Simulation summary

MgCu2SiS4 in I-42m, using the Cu2CdSiS4 cell parameters by RS-DDH => computed lowest direct bandgap 2.825 eV; vs measured: unstrained MgCu2SiS4 (orthorhombic, Pmn21): band gap 3.2 eV
Mg3CdTe4 in P-43m, -1% uniaxial strain along [111] by DD-r²SCANH => computed lowest direct bandgap 3.154 eV; vs measured: Mg3CdTe4 (alloy, F-43m): band gap 2.8 eV (film)
InLi2RbBr5Cl in P1 by r²SCAN+rVV10 => computed lowest direct bandgap 3.544 eV
ZnMg6O7 in R-3m, under 4 GPa pressure by r²SCAN => computed lowest direct bandgap 4.477 eV
Al2GaN3 in Imm2, uniaxial [001] strain of +0.75% by DD-r²SCANH => computed lowest direct bandgap 5.264 eV; vs measured: Al2GaN3 (alloy, P63mc): band gap 4.87 eV (film, optical transmittance and reflectance)
YSeI in Pmmn, ε_biax = -3% in the (001) plane by HSE06+D3 => computed lowest direct bandgap 2.937 eV, E_strained − E_unstrained 16.61 meV atom⁻¹, average in-plane normal stress (+ tensile, − compressive) -2.475 GPa
magnesium telluride in F-43m, uniaxial [001] strain of +2.4% by HSE06 => computed lowest direct bandgap 3.190 eV; vs measured: unstrained MgTe (F-43m): band gap 3.6 eV
Ga3NP2 in C222 by HSE06 => computed lowest direct bandgap 0.927 eV
La2Ba2O2S3 in C2/m by HISS => computed lowest direct bandgap 3.666 eV
InBr2I in P-1, under 2 GPa pressure by r²SCAN+D3(BJ) => computed lowest direct bandgap 2.539 eV
Zn2MgO3 in I4/mmm, ε_biax = +1.5% in the (001) plane by DD-RSH-CAM => computed lowest direct bandgap 5.417 eV; vs measured: Zn2MgO3 (alloy, P63mc): band gap 3.99 eV (film, optical transmission)
zinc-blende AlAs in F-43m, at 3 GPa by GW (G0W0@PBE) => computed lowest direct bandgap 3.292 eV; vs measured: AlAs (F-43m) at ambient pressure: smallest direct gap 3.13 eV (Gamma-Gamma)